Formula	Symmetry	Case	Functional	Remark	Result	observed
Ba2CdWO6	I4/m	-	hybrid DFT (HSE06)	-	computed band-gap energy 4.61 eV	-
orthorhombic MgSnS$_3$	#62	-	DFT-PBEsol	-	hole conductivity effective mass (directional harmonic mean) 0.364 m_0; isotropic shear modulus μ (Hill approximation) 17.79 GPa; isotropic Young's modulus in the Voigt–Reuss–Hill (VRH) scheme 49.16 GPa; Hill-averaged Poisson ratio 0.382; longitudinal sound velocity v$_l$ (polycrystalline) 4.872 km/s	-
hexagonal NbPtGe	#186	-	DFT-PBEsol	doubtful	phonon-limited in-plane resistivity ρ$_{ab}$ at 300 K 142.3 micro-ohm cm; c-axis electron-phonon resistivity at 300 K 128.0 micro-ohm cm; dimensionless electron–phonon coupling λ$_{el}$-ph 1.516; mean free path of electrons at 300 K 1.262 nm	NbPtGe (Pnma): resistivity = 195 μΩ cm (polycrystal, 300 K, four-probe)
orthorhombic VMnIrNi	#47	-	DFT (LDA)	doubtful: it includes the strain energy of another functional's geometry	E$_f$ -0.24 eV atom⁻¹	-
tetragonal Al$_2$ZrTi	#99	-	DFT-PBEsol	-	atomic volume 17.6 Å^3/atom	-
tetragonal Co$_2$NiZnN	#123	-	DFT (r2SCAN)	without LO-TO splitting	highest Γ-point phonon frequency 651 1/cm	-
rhombohedral Rb$_2$HfI$_6$	#148	-	vdW-DF	-	atomic volume 46.7 Å^3/atom	-
SrCaAuP	F-43m	-	N12	-	lowest ω$_{opt}$(Γ) (< 0 if imaginary) 89.31 1/cm; Δn (n$_e$ − n$_o$) 0.000	-
monoclinic MgGeP$_2$O$_8$	#12	-	r2SCAN+D3(BJ)	-	lowest ω$_{opt}$(Γ) (< 0 if imaginary) 168.1 1/cm; average ε$_∞$ 2.921; directionally averaged long-wavelength refractive index 1.709	-
orthorhombic TaIr$_2$B$_4$	#71	-	PET-OMat-S (machine-learned potential)	-	bulk modulus 310 GPa	-
Ba2Au3Si	Pmm2	-	PET-OMAD-S (machine-learned potential)	-	bulk modulus 53 GPa	-
cubic LiScAuTl	#216	-	TASK	-	hole conductivity effective mass (directional harmonic mean) 0.311 m_0	-
tetragonal Ba$_2$HfSe$_4$	#139	-	mBEEF	-	hole conductivity effective mass (directional harmonic mean) 0.838 m_0	-
rhombohedral LiRuP$_2$O$_6$	#146	-	SevenNet-l3i5 (machine-learned potential)	doubtful: it relaxed to a cell whose proportions differ from the given one's by over 8%	single-crystal elastic constant C11 33.93 GPa; single-crystal elastic constant C12 9.41 GPa; single-crystal elastic constant C13 0.64 GPa; single-crystal elastic constant C33 1.67 GPa; single-crystal elastic constant C44 0.09 GPa	-
tetragonal TiCoPtAl	#119	-	DFT-PBEsol	doubtful: the average over energy may be far from the value at the Fermi level itself, and can even change the other way	DOS within ~0.2 eV of E$_F$ 0.484 states/eV per atom	-
tetragonal Ga$_2$GeSe	#122	-	DFT-PBEsol	-	atomic volume 23.6 Å^3/atom	-
trigonal Ce$_2$O$_2$Te	#164	-	MACE-MPA-0 (machine-learned potential)	-	atomic volume 21.0 Å^3/atom	Ce2O2Te (I4/mmm): volume = 21.38 Å³/atom (diffraction)
YCdNS	R-3m	-	r2SCAN+D3(BJ)	-	mass density 5.300 g/cm^3; mean NN distance 2.457 Å; lattice constant a 3.828 Å; c lattice constant 36.64 Å; mean distance between the cadmium site and the 4 closest atoms 2.395 Å	-
tetragonal Mg$_2$AsCl	#123	-	PET-MAD-S 1.6 (machine-learned potential)	-	single-crystal elastic constant C44 41.81 GPa; Hill-averaged Poisson ratio 0.232; longitudinal sound velocity v$_l$ (polycrystalline) 5.733 km/s; polycrystalline shear wave velocity 3.386 km/s; θ$_D$ from elastic constants 409.9 K	-
orthorhombic Mg$_5$Hg$_2$S$_6$Se	#44	-	hybrid DFT (HSE06)	-	computed minimum direct energy gap 1.765 eV	-
orthorhombic CaVNiSb$_2$	#22	-	AM05	-	DOS within ~0.4 eV of E$_F$ 0.705 states/eV per atom; spin polarization ratio near the Fermi energy 26.47 %; largest on-site spin moment 1.389 μ_B	-
MgAl$_2$O$_4$ spinel	-	-	DFT (r2SCAN)	-	lowest ω$_{opt}$(Γ) (< 0 if imaginary) 265.8 1/cm; average ε$_∞$ 2.903; directionally averaged long-wavelength refractive index 1.704; Δn (n$_e$ − n$_o$) 0.000	electronic permittivity = 2.77 (300 K, infrared reflectance), refractive index = 1.72 (spinel, visible light)
ZrFeRhGa	F-43m	-0.75% biaxial strain in the (001) plane	PBEsol+DMFT	-	largest paramagnetic-state d-shell local moment at long times 0.226 μ_B; largest instantaneous d-electron local moment 1.720 μ_B; quasiparticle mass renormalisation 1.453	-
NiSnO2	P63/mmc	-	DFT-PBEsol	not the ground state	DOS within ~0.2 eV of E$_F$ 0.539 states/eV per atom; spin polarization ratio near the Fermi energy 68.77 %	-
rhombohedral BaHfBi$_2$	#166	(0001)-plane biaxial strain: +2%, cell clamped out of plane	PET-OMat-S (machine-learned potential)	without LO-TO splitting	highest Γ-point phonon frequency 116 1/cm	-
Sr6As3ICl2	C2/m	-	DFT (r2SCAN)	-	static dielectric constant κ 14.0	-
hexagonal Mg$_3$BN$_3$	#176	-	DFT (LDA)	-	lowest ω$_{opt}$(Γ) (< 0 if imaginary) 239.5 1/cm; average ε$_∞$ 5.218; directionally averaged long-wavelength refractive index 2.284; Δn (n$_e$ − n$_o$) -0.265	-
beta′-MoO$_3$	-	+6.75% shear, axes [010] and [001]	DFT (r2SCAN)	-	mean NN distance 1.756 Å; shortest bond length from Mo to its first coordination sphere 1.718 Å; largest Mo–ligand distance in the first coordination shell 2.300 Å	-
monoclinic Ti2SSeTe2	No. 6	-	MS-B86bl	-	computed band-gap energy 0.00 eV	-
orthorhombic Ti$_5$Te	#65	-	WC	-	DOS within ~0.2 eV of E$_F$ 1.335 states/eV per atom	-
orthorhombic TiPSe	#71	constrained to the ZrPSe lattice	DFT-PBEsol	without LO-TO splitting	highest Γ-point phonon frequency 275 1/cm	-
trigonal Mn$_2$SnNi$_9$	#164	-	DFT (r2SCAN)	-	mass density 8.973 g/cm^3; mean NN distance 2.511 Å; lattice constant a 5.094 Å; c lattice constant 6.232 Å; mean distance between the tin site and the 12 closest atoms 2.571 Å	-